Calculated properties

Calculations on Au$_{5}$Sr (space group P6/mmm, no. 191) (uniaxial [0001] strain of +1.5%, laterally clamped) with LDA yield a lowest zone-centre optic mode frequency (negative when imaginary) of 43.62 cm^-1.

Calculations on Se$_{4}$SnTi (space group P2/m, no. 10) with optB88-vdW yield a lowest zone-centre optic mode frequency (negative when imaginary) of -35.76 cm^-1.

With PBE, we obtain for O$_{5}$SbTa (space group Cmcm, no. 63) a lowest zone-centre optic mode frequency (negative when imaginary) of 48.56 cm^-1.

With PET-MAD-S 1.6 (machine-learned potential), we obtain for ZrNb3Si4 (space group Pmm2) a lowest zone-centre optic mode frequency (negative when imaginary) of -67.04 cm^-1.

Calculations on CdLi$_{2}$Pb$_{2}$Sn (space group R3m, no. 160) with PBE yield a lowest zone-centre optic mode frequency (negative when imaginary) of 42.50 cm^-1.

With PET-OMAD-S (machine-learned potential), we obtain for BiP (space group R3m) a lowest zone-centre optic mode frequency (negative when imaginary) of 150.7 cm^-1.

Calculations on hexagonal La$_{2}$O$_{3}$ (space group P$\bar{3}$m1, no. 164) (under biaxial strain of -1.6% in the (0001) plane) with PET-OMat-S+D3(BJ) (machine-learned potential) yield a lowest zone-centre optic mode frequency (negative when imaginary) of 100.7 cm^-1.

Calculations on Al$_{2}$O$_{6}$SrZr (space group I$\bar{4}$2m, no. 121) with SevenNet-0 (machine-learned potential) yield a lowest zone-centre optic mode frequency (negative when imaginary) of -210.1 cm^-1.

With r2SCAN, we obtain for marcasite-type OsP$_{2}$ (space group Pnnm, no. 58) (-1% [100] uniaxial strain) a lowest zone-centre optic mode frequency (negative when imaginary) of 158.9 cm^-1.

With LDA, we obtain for As$_{4}$GaIn$_{3}$ (space group P$\bar{4}$3m, no. 215) (remark: doubtful) a lowest zone-centre optic mode frequency (negative when imaginary) of 49.64 cm^-1.

With PBEsol, we obtain for NbW$_{3}$ (space group Cmmm, no. 65) a lowest zone-centre optic mode frequency (negative when imaginary) of 95.92 cm^-1.

Calculations on IrPdNi2Ge4 (space group Pm) with SevenNet-0 (machine-learned potential) yield a lowest zone-centre optic mode frequency (negative when imaginary) of 59.71 cm^-1.

With PBE, we obtain for PtSn$_{2}$ (space group Fm$\bar{3}$m, no. 225) (at the lattice parameters of PtAl$_{2}$) a lowest zone-centre optic mode frequency (negative when imaginary) of 225.3 cm^-1.

Calculations on hexagonal diamond Si (space group P63/mmc) (+1% biaxial strain in the (10-10) plane) with PET-OMAD-S (machine-learned potential) yield a lowest zone-centre optic mode frequency (negative when imaginary) of 89.10 cm^-1.

With PBEsol, we obtain for GaLi (space group Fd$\bar{3}$m, no. 227) a lowest zone-centre optic mode frequency (negative when imaginary) of 175.9 cm^-1.

With PBEsol, we obtain for perovskite MgGeO3 (space group Pnma) (-0.5% biaxial strain in the (001) plane) a lowest zone-centre optic mode frequency (negative when imaginary) of -74.12 cm^-1, a mean electronic dielectric constant ε$_{∞}$ of 4.001 and an isotropically averaged refractive index n(λ → ∞) of 2.000. Measurements on unstrained MgGeO3 (phase not stated) find a refractive index of 1.759 (at 589 nm, greatest principal value).

Calculations on CdCl$_{2}$ (space group R$\bar{3}$m, no. 166) (-1% [11$\bar{2}$0] uniaxial strain) with PBE+D3(BJ) yield a lowest zone-centre optic mode frequency (negative when imaginary) of 126.2 cm^-1, a mean electronic dielectric constant ε$_{∞}$ of 3.473 and an isotropically averaged refractive index n(λ → ∞) of 1.863. When unstrained CdCl2 (R-3m) is measured, the refractive index is 1.714 (at 589 nm, least principal value).

Calculations on Al$_{3}$Cu$_{3}$Ni (space group Cm, no. 8) with PET-OMat-S (machine-learned potential) yield a lowest zone-centre optic mode frequency (negative when imaginary) of 102.6 cm^-1.

With PBE, we obtain for SnCdSeTe (space group P4/mmm) a lowest zone-centre optic mode frequency (negative when imaginary) of -51.95 cm^-1.

With MACE-MPA-0 (machine-learned potential), we obtain for CN$_{7}$Ti$_{4}$V$_{4}$ (space group Amm2, no. 38) a lowest zone-centre optic mode frequency (negative when imaginary) of 75.11 cm^-1.

With PBEsol, we obtain for beta-quartz GeO$_{2}$ a lowest zone-centre optic mode frequency (negative when imaginary) of -109.0 cm^-1, a mean electronic dielectric constant ε$_{∞}$ of 2.813, an isotropically averaged refractive index n(λ → ∞) of 1.677 and a birefringence n$_{∥}$ − n$_{⊥}$ relative to the optic axis of 0.012. Experiment gives GeO2 (P42/mnm) an electronic permittivity of 4.4 (along c). Experiment gives GeO2 (hexagonal, P3121) a size of the birefringence of 0.04. Experiment gives GeO2 (quartz, P3121) a refractive index of 1.735.

With MACE-MPA-0 (machine-learned potential), we obtain for La$_{2}$O$_{7}$Ti$_{2}$ pyrochlore (under biaxial strain of +2% in the (001) plane) a lowest zone-centre optic mode frequency (negative when imaginary) of -206.8 cm^-1.

With PBE, we obtain for 2H-CSi (space group P6$_{3}$mc, no. 186) (at 5 gigapascals) a lowest zone-centre optic mode frequency (negative when imaginary) of 256.5 cm^-1 and a mean electronic dielectric constant ε$_{∞}$ of 7.018. Experimentally, CSi (P63mc) at ambient pressure has an electronic permittivity of 6.51 (in the basal plane, long-wavelength limit of Cauchy fit to measured indices).

With PBEsol, we obtain for InN$_{2}$Y (space group R$\bar{3}$m, no. 166) (at 4.5 gigapascals) a lowest zone-centre optic mode frequency (negative when imaginary) of 116.9 cm^-1 and a mean electronic dielectric constant ε$_{∞}$ of 8.656.

Calculations on CuPt-ordered GaInP$_{2}$ with GFN1-xTB (tight binding) yield a lowest zone-centre optic mode frequency (negative when imaginary) of 53.63 cm^-1.

Calculations on Ge$_{2}$Ir$_{3}$La (space group P6/mmm, no. 191) (uniaxial [1$\bar{1}$00] strain of +3%, laterally clamped) with PBEsol yield a lowest zone-centre optic mode frequency (negative when imaginary) of 42.17 cm^-1.

With PET-MAD-S 1.6 (machine-learned potential), we obtain for As$_{2}$MgNa$_{2}$Zn (space group P$\bar{4}$m2, no. 115) (under biaxial strain of -1% in the (001) plane) a lowest zone-centre optic mode frequency (negative when imaginary) of 109.5 cm^-1.

Calculations on Cd$_{2}$Sb$_{2}$Sr (space group P$\bar{3}$m1, no. 164) with PBE yield a lowest zone-centre optic mode frequency (negative when imaginary) of 42.47 cm^-1.

With SevenNet-0 (machine-learned potential), we obtain for MgZnAsF (space group P3m1) (at 6 GPa) a lowest zone-centre optic mode frequency (negative when imaginary) of -76.75 cm^-1.

Calculations on BiLiO$_{3}$ (space group C2/c, no. 15) with MACE-MPA-0 (machine-learned potential) yield a lowest zone-centre optic mode frequency (negative when imaginary) of -44.72 cm^-1.

With MACE-MPA-0 (machine-learned potential), we obtain for Sr7CaZr8O24 (space group Pm-3m) a lowest zone-centre optic mode frequency (negative when imaginary) of -186.3 cm^-1.

Calculations on Ge$_{2}$SbTa (space group R3m, no. 160) with MACE-MPA-0 (machine-learned potential) (remark: doubtful: it relaxed to a cell whose proportions differ from the given one's by over 8%) yield a lowest zone-centre optic mode frequency (negative when imaginary) of 71.30 cm^-1.